HSE06@PBE run on B1 silver chloride, at 2 GPa finished: calculated E_gap = 2.3 eV [experiment: AgCl (rock-salt, Fm-3m) at ambient pressure: band gap = 3.2 eV (300 K, indirect)]
optB88-vdW run on low-temperature LaIr2Si2 finished: calculated E_gap = 0.0 eV [experiment: LaIr2Si2 (P4/nmm): band gap = 0 eV (a metal, no gap)]
hybrid DFT (HSE06) run on rocksalt sodium bromide finished: calculated E_gap = 5.3 eV [experiment: band gap = 7.5 eV (rock-salt, approximate)]
HSE06@PBE run on BaAlGeH (P3m1), +2% biaxial strain in the (0001) plane finished: calculated E_gap = 1.1 eV